Calculated properties

Q: What does HISS give for Na3CdH5 [I4/mcm]?
A: The calculated smallest direct gap is 5.027 eV.

Task: estimate the B3LYP result for tetragonal In3 P2 Sb1 [I-4m2] (at 1 GPa).
Answer: calculated smallest direct gap 0.928 eV

Task: estimate the SCAN result for tetragonal lithium rhenium oxide Li3ReO4 [I-42m] (at 5 GPa).
Answer: calculated smallest direct gap 0.932 eV

Task: estimate the DFT-r2SCAN result for tetragonal Ge1 Si3 Sn2 [I-4m2] (+3% biaxial strain in the (001) plane, other dimensions held).
Answer: calculated smallest direct gap 0.201 eV

Task: estimate the DFT-r2SCAN result for YAlO3 [P3m1].
Answer: calculated smallest direct gap 3.776 eV

Q: What does r2SCAN+SOC give for KAgC2 [P4/mmm]?
A: The calculated smallest direct gap is 2.747 eV.

Task: estimate the HSE06+D3(BJ) result for P2OS2 [Cmc21] (on the lattice of As2OS2).
Answer: calculated smallest direct gap 1.362 eV

Task: estimate the PBEsol+D3 result for monoclinic As2 B1 Rb3 [C2/c] (+3.6% shear strain between [001] and [010]).
Answer: calculated smallest direct gap 1.678 eV

Q: What does DFT (LDA) give for monoclinic Ge2 S1 Se3 [Cm]?
A: The calculated smallest direct gap is 1.032 eV.

Q: What does CAM-B3LYP give for orthorhombic mercury magnesium telluride HgMg3Te4 [Amm2] (+2% uniaxial strain along [001], other dimensions held)?
A: The calculated smallest direct gap is 4.204 eV.

Task: estimate the MVS result for orthorhombic titanium trisulfide [Cmcm].
Answer: calculated smallest direct gap 0.470 eV
Measurements on TiS3 (P21/m) find a band gap of 1.3 eV.

Q: What does HISS+SOC give for trigonal Hg2 Mg2 S1 Se3 [P3m1] (on the lattice of Cd2Hg2SSe3)?
A: The calculated smallest direct gap is 1.165 eV.

Q: What does GW (G₀W₀@HSE06) give for tetragonal Cd1 K2 O4 Si1 [I-4]?
A: The calculated smallest direct gap is 5.972 eV.

Task: estimate the DD-RSH-CAM result for tetragonal Ge1 Rb2 Se4 Zn1 [I-42m].
Answer: calculated smallest direct gap 3.852 eV

Task: estimate the DFT-HSE06 result for trigonal Ba1 O1 Te1 Zn1 [P3m1].
Answer: calculated smallest direct gap 2.844 eV and hole mass (harmonic mean over directions) 0.311 m_e

Q: What does PBEsol+SOC give for chalcopyrite silver aluminium sulfide?
A: The calculated smallest direct gap is 1.818 eV.
Experiment gives AgAlS2 (I-42d) a band gap of 3.13 eV (single crystal, room-temperature gap).

Task: estimate the DFT-PBEsol result for monoclinic As2 Cs1 K1 O4 [C2].
Answer: calculated smallest direct gap 2.777 eV

Q: What does HISS give for wurtzite ZnSe [P63mc] (-4.5% biaxial strain in the (10-10) plane)?
A: The calculated smallest direct gap is 2.977 eV.
When unstrained ZnSe (wurtzite, P63mc) is measured, the band gap is 2.8 eV.

Q: What does DFT-HSE06 give for monoclinic potassium silver oxide KAgO2 [C2/c]?
A: The calculated smallest direct gap is 3.196 eV.

Task: estimate the TASK result for trigonal Ga1 In2 Se2 Te1 [P3m1] (+0.8% uniaxial strain along [11-20]).
Answer: calculated smallest direct gap 0.854 eV

Q: What does DFT-HSE06 give for monoclinic copper germanium sulfide (+1.5% biaxial strain in the (001) plane, other dimensions held)?
A: The calculated smallest direct gap is 1.266 eV, the energy relative to the unstrained cell is 4.571 meV/atom and the mean in-plane stress, positive in tension is 2.516 GPa.
In the lab, unstrained Cu2GeS3 (Cc) shows a band gap of 1.59 eV (exciton photoluminescence).

Q: What does DFT-HSE06 give for orthorhombic Al1 Bi1 In1 Sb1 [Pmm2] (-0.8% biaxial strain in the (010) plane)?
A: The calculated smallest direct gap is 0.212 eV.

Q: What does HSE12 give for trigonal K2 P1 Sb1 Sn2 [P3m1] (on the lattice of Rb2Sn2PSb)?
A: The calculated smallest direct gap is 0.701 eV.

Task: estimate the DFT-HSE06 result for trigonal yttrium scandium gallium nitride YScGaN3 [P3m1].
Answer: calculated smallest direct gap 2.919 eV

Q: What does HLE17 give for rhombohedral Ge1 In1 Sb1 Se4 [R3m] (+6.75% shear strain between [11-20] and [0001])?
A: The calculated smallest direct gap is 0.189 eV.

Q: What does WC give for monoclinic thallium tin mercury telluride Tl2SnHg2Te4 [C2/m] (remark: doubtful: the gap is so narrow that the bands may be crossed or inverted)?
A: The calculated smallest direct gap is 0.581 eV.

Task: estimate the DFT-r2SCAN result for rhombohedral Al2 B3 P2 Sb3 [R3m].
Answer: calculated smallest direct gap 1.583 eV

Q: What does DFT-r2SCAN give for monoclinic radium strontium calcium bromide Ra2SrCaBr8 [C2/m] (+3% uniaxial strain along [010], other dimensions held)?
A: The calculated smallest direct gap is 4.689 eV.

Task: estimate the DFT-HSE06 result for tetragonal C4 Si3 Ti1 [P-4m2] (at 8 GPa).
Answer: calculated smallest direct gap 2.224 eV

Q: What does r2SCAN0+SOC give for trigonal Li2 Nb2 S1 Se3 [P3m1]?
A: The calculated smallest direct gap is 2.083 eV.

Q: What does SCAN0 give for hexagonal H1 S1 Y1 [P63/mmc]?
A: The calculated smallest direct gap is 3.913 eV.

Q: What does HISS+SOC give for tetragonal gold copper vanadium selenide AuCu2VSe4 [P-42m]?
A: The calculated smallest direct gap is 1.968 eV, the hole mass (harmonic mean over directions) is 0.497 m_e, the shear modulus (Hill average) is 18.91 GPa, the Young's modulus (Hill average) is 47.70 GPa, the elastic constant C11 is 64.10 GPa and the elastic constant C12 is 14.36 GPa.